Computed values

1. tetragonal copper nitroprusside (FeCuC5N6O), +2.4% biaxial strain in the (001) plane: DFT-r2SCAN wavenumber of the lowest-lying optical phonon at the Brillouin zone centre (negative if imaginary) 28.65 1/cm
2. orthorhombic PdAg5 [Cmmm, no. 65]: DFT-r2SCAN length of lattice vector a 4.100 Å, b-axis length 12.11 Å, c 4.065 Å, crystal density 10.62 g cm⁻³, ⟨dNN⟩ 2.851 Å, shortest Pd–neighbor distance in the first coordination shell 2.848 Å
3. cubic BaPdF6 [Fm-3m, no. 225]: EV93 (remark: doubtful) hole effective mass (harmonic mean over directions) 7.317 mₑ
4. rhombohedral ScSbO3 [R3m, no. 160]: vdW-DF-C09 calculated band gap 2.78 eV
5. tetragonal Rh2Cu [I4/mmm, no. 139], on the lattice of Au2Cu: DFT-PBEsol resistivity ρ at 300 K 27.2 micro-ohm cm
6. KTaO3 [Pm-3m], +1% uniaxial strain along [110]: DFT-PBEsol atomic volume 12.8 Å^3/atom; vs experiment: unstrained KTaO3 (Pm-3m): volume 12.69 Å³/atom (298 K, diffraction)
7. rhombohedral RbHS [R3m, no. 160], at 3 GPa: r2SCAN+D3(BJ) atomic volume 21.4 Å^3/atom
8. monoclinic Zr2SSe2Te [Cm, no. 8]: rVV10 wavenumber of the lowest-lying optical phonon at the Brillouin zone centre (negative if imaginary) 60.31 1/cm
9. rhombohedral GaAlB3N5 [R3m, no. 160], at 20 GPa: DFT (LDA) atomic volume 7.2 Å^3/atom
10. cubic IrAsSe [P2_13, no. 198]: DFT-r2SCAN crystal density 10.79 g cm⁻³, ⟨dNN⟩ 2.450 Å, length of lattice vector a 5.973 Å, average distance from Se to its 4 nearest neighbors 2.501 Å; vs experiment: IrAsSe (pyrite-type derivative): density 10.97 g/cm³ (298 K, X-ray density)
11. monoclinic SnSi5 [C2/m, no. 12]: DFT (LDA) (remark: doubtful: it includes the strain energy of another functional's geometry) E_f 0.07 eV/atom
12. cubic K2CaMgF6 [Fm-3m, no. 225]: PET-MAD-S 1.6 (machine-learned potential) atomic volume 14.7 Å^3/atom
13. CrB-type ZrSi, +3% biaxial strain in the (010) plane: DFT-r2SCAN length of lattice vector a 3.883 Å, b-axis length 9.825 Å, c 3.872 Å, crystal density 5.365 g cm⁻³, ⟨dNN⟩ 2.606 Å, shortest Si–neighbor distance in the first coordination shell 2.474 Å; vs experiment: ZrSi (Cmcm): a = 3.764, b = 9.917, c = 3.748 Å (diffraction, on the paper's own axes); unstrained ZrSi (orthorhombic): density 5.66 g/cm³
14. Mg3MoP4 [Pmn21]: B1WC calculated min. direct gap 1.614 eV
15. ZrFe4Au [F-43m], -1% biaxial strain in the (001) plane: DFT-HSE06 density of electronic states g(E) within roughly 0.2 eV on either side of the Fermi level 0.518 states/eV per atom, spin polarization ratio near the Fermi energy -8.03 %, largest single-site spin moment (m_max) 2.998 μ_B, elastic strain energy 2.143 meV atom⁻¹, average in-plane stress (σxx + σyy)/2 (tensile > 0) -2.446 GPa
16. CoNi2Ga [P4/mmm], -3% uniaxial strain along [001]: DFT-r2SCAN (remark: without LO-TO splitting) ω_max(Γ) 282 1/cm
17. Zr2TaNbGe2 [Immm], -1.5% biaxial strain in the (001) plane: DFT-PBEsol (remark: without LO-TO splitting) ω_max(Γ) 287 1/cm
18. hexagonal YTeF [P6_3mc, no. 186]: PET-MAD-S 1.6 (machine-learned potential) wavenumber of the lowest-lying optical phonon at the Brillouin zone centre (negative if imaginary) 30.89 1/cm
19. Ti3Au2Pb [P4/mmm]: DFT-HSE06 density of electronic states g(E) within roughly 0.4 eV on either side of the Fermi level 0.431 states/eV per atom, spin polarization ratio near the Fermi energy 13.28 %, largest single-site spin moment (m_max) 1.274 μ_B
20. Zr3TaV4Ge4 [I4mm]: SOGGA E_f -0.70 eV/atom
21. trigonal In5GaP4Sb2 [P3m1, no. 156]: DFT-PBEsol compression modulus 57 GPa
22. cubic ZrZnCoAl [F-43m, no. 216]: PET-OMat-S (machine-learned potential) wavenumber of the lowest-lying optical phonon at the Brillouin zone centre (negative if imaginary) 128.9 1/cm
23. orthorhombic N3Cl [Cmc2_1, no. 36], at 4 GPa: HISS calculated min. direct gap 4.228 eV
24. HgZn4Te5 [R3m], -1.5% uniaxial strain along [1-100]: DFT-HSE06 calculated min. direct gap 1.226 eV, elastic strain energy 1.252 meV atom⁻¹, σ_uniaxial (tensile > 0) -0.876 GPa
25. MgLaCuZn [Imm2]: r2SCAN+SOC atomic volume 21.1 Å^3/atom
26. tetragonal Ti4Pt4GeSi3 [I-42m, no. 121]: AM05 (remark: doubtful: it includes the strain energy of another functional's geometry) E_f -0.94 eV/atom
27. monoclinic Fr3Cs2HBr4 [C2/m, no. 12]: DFT-PBEsol mean electronic dielectric constant ε∞ 2.829, polarization-averaged long-wavelength refractive index 1.682
28. monoclinic PbMnBr2I2 [C2/m, no. 12], on the lattice of PbCdBr2I2: HSE06+D3(BJ) largest single-site spin moment (m_max) 4.657 μ_B
29. rhombohedral Sc2SeP [R-3m, no. 166]: DFT-r2SCAN E_f -1.87 eV/atom
30. Y2CBr2 [R-3m]: DFT (LDA) (remark: without LO-TO splitting) ω_max(Γ) 515 1/cm
31. trigonal Si3GeSn2 [P3m1, no. 156]: PET-OMat-S (machine-learned potential) compression modulus 57 GPa
32. rhombohedral CSi3 [R3m, no. 160]: mTASK density of electronic states g(E) within roughly 0.2 eV on either side of the Fermi level 0.102 states/eV per atom